Calculated properties

crystal & space group & case & theory & remark & result & experimental value \\
\hline
intermetallic Li3SmBi2 & P-3m1 & (11-20)-oriented surface, 7.0 Å slab & GGA-PBEsol & - & work function 4.07 eV & - \\
manganese aluminum boride Mn3Al2B2 & Cmmm & neutral Mn vacancy defect (Vac_Mn) (6-fold site), periodic cell with 35 atoms & GGA-PBEsol & - & mean outward shift of the defect site's first shell of neighbours -0.059 Å; largest shift of a host atom 0.086 Å & - \\
intermetallic CuInSn & P42/mmc & (101)-oriented surface, 7.3 Å slab & r2SCAN+SOC & - & work function 4.24 eV & - \\
Sn3Si8C3 & Cm & Bi on the Sn site (Bi_Sn) (site 2 of 3), 1 out of 9 & r2SCAN meta-GGA & - & density of states within about 0.4 eV of the Fermi level 0.153 states/eV per atom & - \\
niobium selenide Nb5Se4 & I4/m & Bi on the Nb site (Bi_Nb) (7-fold site), 1 out of 15 & PET-OMat-S (machine-learned potential) & - & substitution energy 3.21 eV & - \\
cadmium zinc selenide CdZnSe2 & I-42d & S on the Se site (S_Se), 1 out of 16 & HSE06 hybrid DFT & doubtful: it includes the strain energy of another functional's geometry & substitution energy -0.07 eV & - \\
Ta3B2As & P63/mmc & neutral As-on-B antisite, 36-atom cell & r2SCAN meta-GGA & - & density of states within about 0.4 eV of the Fermi level 0.220 states/eV per atom & - \\
SrPb2I2Br4 & Pm & - & rVV10 & - & mean distance from Br to its 3 nearest neighbours 3.090 Å; mean distance from I to its 3 nearest neighbours 3.273 Å & - \\
yttrium tantalum cobalt boride YTaCo4B4 & P4/mmm & neutral Ta vacancy defect (Vac_Ta), 40-atom cell, chemical potentials of the pure elements & r2SCAN+rVV10 & doubtful: it includes the strain energy of another functional's geometry & formation energy 4.11 eV & - \\
intermetallic ZrPtZn2 & F-43m & (110)-oriented surface, 8.9 Å slab & HSE06 hybrid DFT & - & computed band gap 0.00 eV & - \\
molybdenum nickel boride MoNiB2 & P21/m & (010)-oriented surface, 9.1 Å slab & rVV10 & - & work function 5.13 eV & - \\
niobium copper gallium carbide Nb4CuGaC2 & P-6m2 & (11-20)-oriented surface, 7.8 Å slab & HSE12s & - & computed band gap 0.00 eV & - \\
intermetallic CaMg8Al4 & C2/m & neutral Mg self-interstitial (Mg_i), 26-atom cell, chemical potentials of the pure elements & revTPSS & doubtful: it includes the strain energy of another functional's geometry & formation energy 1.89 eV & - \\
intermetallic Cu5In & Cmmm & (100)-oriented surface, 7.6 Å slab & r2SCAN meta-GGA & - & work function 4.44 eV & - \\
Ga3Al5P2As6 & R3m & - & r2SCAN meta-GGA & - & lattice constant a 3.976 Å; lattice constant c 77.92 Å & - \\
Sc8P3S4O & R-3m & B substituting for S (site 1 of 2), 1 in 8 & r2SCAN meta-GGA & - & lattice constant a 7.340 Å; lattice constant c 18.32 Å; mean distance from the doped site to its 6 nearest neighbours 2.352 Å; change in volume per atom 2.749 % & - \\
intermetallic CaPtPdGa2 & I-4m2 & neutral Pd vacancy defect (Vac_Pd), periodic cell with 25 atoms & GGA-PBEsol & - & density of states within about 0.4 eV of the Fermi level 0.442 states/eV per atom & - \\
intermetallic YScIr & Pnma & (010)-oriented surface, 12.7 Å slab & r2SCAN+SOC & - & work function 3.21 eV & - \\
Y3ScPt4Ag4 & Cm & - & PET-MAD-S 1.6 (machine-learned potential) & - & volume 19.7 Å³ per atom & - \\
Cu2Al2Se3Te & C2 & - & GGA-PBEsol & doubtful & mean electronic relative permittivity 8.958; long-wavelength refractive index (mean over directions) 2.993 & - \\
CaCo6As4 & P-6m2 & Ir substituting for Co (11-fold site), 1 in 18 & mBEEF & - & density of states within about 0.4 eV of the Fermi level 0.644 states/eV per atom & - \\
In2SnGeTe4 & P2/m & - & HSE06 hybrid DFT & - & formation energy -0.22 eV per atom & - \\
yttrium manganese silicide Y2MnSi2 & C2/m & - & GGA-PBEsol & - & lattice constant a 10.56 Å; lattice constant b 4.123 Å; lattice constant c 9.931 Å & - \\
intermetallic Y2Au4ZnGa3 & C222 & - & optPBE-vdW & - & density of states within about 0.4 eV of the Fermi level 0.484 states/eV per atom & - \\
lanthanum cobaltite & R-3c & - & r2SCAN meta-GGA & - & volume 11.0 Å³ per atom & LaCoO3 (Pm-3m): volume 11.15 Å³/atom (diffraction) \\
Rb2PbSnGeSe4 & Cm & - & DFT-LDA & doubtful: it includes the strain energy of another functional's geometry & formation energy -0.74 eV per atom & - \\
tungsten ruthenium silicide WRu3Si2 & P4/mmm & (101)-oriented surface, 11.0 Å slab & PBEsol+DMFT & - & largest lasting moment of a d shell in the paramagnet 0.104 μB; largest instantaneous moment of a d shell 1.489 μB; mass enhancement of the quasiparticles 1.078 & - \\
intermetallic Pd5Ni & P4/mmm & (101)-oriented surface, 10.6 Å slab & HSE06 hybrid DFT & - & work function 4.61 eV & - \\
intermetallic Ni2In3 & P-3m1 & Mg on the Ni site (Mg_Ni), 1 out of 12 & HSE06 hybrid DFT & - & substitution energy 0.85 eV & - \\
chalcopyrite CdGeP2 & I-42d & Co substituting for Ge, 1 in 8 & r2SCAN+rVV10 & - & substitution energy 1.20 eV & - \\
intermetallic Pd2AgZn6 & P-62m & (10-10)-oriented surface, 12.8 Å slab & r2SCAN+SOC & - & density of states within about 0.2 eV of the Fermi level 0.305 states/eV per atom & - \\
intermetallic Ti4CoSn & P4/mcc & (101)-oriented surface, 8.0 Å slab & DFT-LDA & doubtful: it includes the strain energy of another functional's geometry & surface energy 1.70 J/m² & - \\